- Ni2SeS (P-6m2), uniaxial strain ∥ [1-100]: +1%: SevenNet-l3i5 (machine-learned potential) atomic volume 14.4 A^3/atom
- WAsBr (P63mc): MS2 calculated bandgap 0.58 eV
- Ta3TiSi4 (Pm-3m): PBE+rVV10L (remark: doubtful: it includes the strain energy of another functional's geometry) enthalpy of formation -0.17 eV atom⁻¹
- Pb3CdS4 (Pmmm): revPBE calculated minimum vertical band gap 0.510 eV
- Al2BN3, nanosheet, both in-plane lattice constants changed by -1%: GGA-PBE calculated bandgap 3.28 eV
- HgS (P63mc), +2% uniaxial strain along [11-20]: r2SCAN meta-GGA atomic volume 26.3 A^3/atom [observed: unstrained HgS (F-43m): volume 25.05 Å³/atom (diffraction)]
- Gd3CeO4 (Amm2), under 15 GPa: GGA-PBE electronic DOS g(E_F) 0.781 states/eV per atom, spin polarization ratio near the Fermi energy -22.08 %, highest spin moment of any atom 6.795 μ_B
- GaAl2As3 (I-4m2): PBEsol+D3(BJ) hole effective mass (harmonic mean over directions) 0.193 m0
- MnPtPd2Fe4 (Pmmm): GGA-PBE electronic DOS g(E_F) 0.834 states/eV per atom, spin polarization ratio near the Fermi energy -56.35 %, highest spin moment of any atom 3.492 μ_B
- niobium diselenide, nanosheet: CHGNet 0.3.0 (machine-learned potential) (remark: without LO-TO splitting) ω_max(Γ) 210 cm^-1
- NaVO2 (C2/m): GGA-PBE ⟨d_NN⟩ (V site, 6-fold coordination) 2.047 Å
- TiOS (F-43m): GGA-PBE (remark: doubtful: the gap is so narrow that the bands may be crossed or inverted) calculated bandgap 0.10 eV
- RuCoNiSi6 (P3m1), under 15 GPa: SevenNet-0 (machine-learned potential) atomic volume 12.8 A^3/atom
- zinc telluride, biaxially strained by +1% in the (001) plane: GGA-PBEsol D_calc 5.699 g/cm³, average nearest-neighbor distance 2.634 Å, shortest center-to-vertex distance in the Te coordination polyhedron 2.634 Å, maximum first-shell bond length around tellurium 2.634 Å, (001) out-of-plane strain -1.149 % [observed: unstrained ZnTe (F-43m): density 5.51 g/cm³ (300 K)]
- Si3Ge5 (Cm): PET-MAD-S 1.6 (machine-learned potential) atomic volume 21.8 A^3/atom
- GaAl2B3N6 (Cm), under uniaxial strain of +3% in the [100] direction, other dimensions fixed: HSE06@PBE calculated minimum vertical band gap 5.314 eV
- Ba2PSbTe6 (Fm-3m): GGA-PBEsol (remark: doubtful: it includes the strain energy of another functional's geometry) enthalpy of formation -0.52 eV atom⁻¹
- hcp scandium (P63/mmc): PET-OMAD-S (machine-learned potential) atomic volume 23.6 A^3/atom [observed: volume 24.81 Å³/atom (diffraction)]
- Ge4SSe7 (Pm): r2SCAN+D3(BJ) D_calc 5.392 g/cm³, average nearest-neighbor distance 2.518 Å, cell length a 6.183 Å, lattice parameter b 3.571 Å, lattice constant c 12.21 Å, conventional unit cell angle β 90.07 degrees
- Sc2InN3 (Immm): GGA-PBE enthalpy of formation -1.14 eV atom⁻¹
- Heusler VFe2Al: WC (remark: without LO-TO splitting) ω_max(Γ) 397 cm^-1
- TiSnSe4 (P3m1), +1% biaxial strain in the (0001) plane: PBE+D3(BJ) cell length a 3.712 Å, lattice constant c 11.88 Å, D_calc 5.648 g/cm³, average nearest-neighbor distance 2.643 Å, shortest center-to-vertex distance in the Se coordination polyhedron 2.588 Å, maximum first-shell bond length around selenium 2.699 Å
- Al2PAs (P3m1), under uniaxial strain of +3% in the [0001] direction, other dimensions fixed: HSE06@PBE calculated bandgap 1.84 eV
- NbPCl (P-6m2), under 3 GPa: PBE+D3(BJ) ΔV/V_0 -4.798 %